First-principles data

CsCmSiS4 [Pnma] | r²SCAN+rVV10 | mean Bader effective charge QB of Cs: 0.84 e | average Bader charge of Cm: 1.90 e | mean Bader effective charge QB of Si: 2.71 e | mean Bader effective charge QB of S: -1.36 e
Sr6Sn2O [P21/c] | HSE06 hybrid DFT | calculated smallest direct band-gap energy Eg,dir: 0.70 eV | calculated Eg^SOC: 0.47 eV | calculated SOC-corrected minimum direct gap: 0.61 eV
CaCo4Si6 [I-42m] | r2SCAN meta-GGA | unscreened Drude plasma energy: 2.72 eV | minimum unscreened plasma energy over polarizations: 1.69 eV | lowest plasmon excitation energy: 19.39 eV | solar absorptance of an opaque sample: 55 % | T_vis of a 10 nm film: 23 % | spectral width of the indefinite-permittivity range: 0.00 eV
Nb3NiN [Cmcm] | r2SCAN meta-GGA | mean Bader effective charge QB of Nb: 1.06 e | mean Bader effective charge QB of Ni: -1.38 e | mean Bader effective charge QB of N: -1.78 e
Zr2BCl2 [R-3m] | r²SCAN+rVV10 | reflectance at 450 nm: 19 % | reflectance at 550 nm: 26 % | reflectance at 633 nm: 37 % | reflectance at 650 nm: 37 %
cubic perovskite BaRuO3 [Pm-3m] | r2SCAN meta-GGA | unscreened Drude plasma energy: 4.24 eV | lowest plasmon excitation energy: 1.63 eV | width of the transparency window above the plasmon: 0.24 eV | solar absorptance of an opaque sample: 57 % | T_vis of a 10 nm film: 80 % | interband ε2 averaged over 800–2500 nm: 1.5
TiNiGa [P-6m2] | r2SCAN meta-GGA | atomic volume: 13.8 A^3/atom; vs observed: TiNiGa (P-62m): volume 14.08 Å³/atom (diffraction)
La2Pd6As [C2/m] | r2SCAN meta-GGA | imaginary part of the dielectric constant due to interband transitions at 3 eV: 13 | imaginary part of the dielectric constant due to interband transitions at 5 eV: 9.8
C12H19Cl3O3Si2 [P-1] | r²SCAN+rVV10 shifted to the HSE06 gap | direct absorption onset at α = 1 μm⁻¹: 4.97 eV | calculated absorption edge offset above Eg: 0.04 eV | direct absorption onset at α = 10 μm⁻¹: 5.08 eV | coefficient of direct absorption for 589 nm light: 0.00 per μm | ideal solar cell efficiency for a 0.5 μm thick absorber with direct absorption only: 0.0 %
CsTlTiSe3 [C2/m] | r²SCAN+rVV10 | mean Bader effective charge QB of Cs: 0.81 e | mean Bader effective charge QB of Tl: 0.55 e | mean Bader effective charge QB of Ti: 1.66 e | mean Bader effective charge QB of Se: -1.01 e
Ba4Bi2S [I4/mmm] | r²SCAN+rVV10 | number of electrons in occupied 5p states per Ba atom: 6.0 | occupied Ba 5p band center relative to the valence band maximum: -13.87 eV | number of electrons in occupied 6s states per Bi atom: 1.9 | occupied Bi 6s band center relative to the valence band maximum: -9.41 eV | number of electrons in occupied 6p states per Bi atom: 4.9 | occupied Bi 6p band center relative to the valence band maximum: -0.90 eV
Ca2MgZn3Sn4 [P-4m2] | r2SCAN meta-GGA | interband ε2 averaged over 800–2500 nm: 14
Ir2ZnSn [I4/mmm] | r2SCAN meta-GGA | N(EF) with SOC: 0.27 per eV per atom
TiMo8 [I4/mmm] | r2SCAN meta-GGA | number of electrons in occupied 3d states per Ti atom: 2.8 | EF-referenced center of mass of the occupied Ti 3d partial DOS: -1.79 eV | number of electrons in occupied 4d states per Mo atom: 5.2 | EF-referenced center of mass of the occupied Mo 4d partial DOS: -2.70 eV
Ag3Zn [C2/m] | r2SCAN meta-GGA | DOS at EF: 0.26 per eV per atom
SrEuNiO2Br2 [I4mm] | r²SCAN+U | mean Bader atomic volume of strontium: 17.0 Å^3 | mean Bader atomic volume of europium: 18.3 Å^3 | mean Bader atomic volume of nickel: 9.9 Å^3 | mean Bader atomic volume of oxygen: 12.5 Å^3 | mean Bader atomic volume of bromine: 33.6 Å^3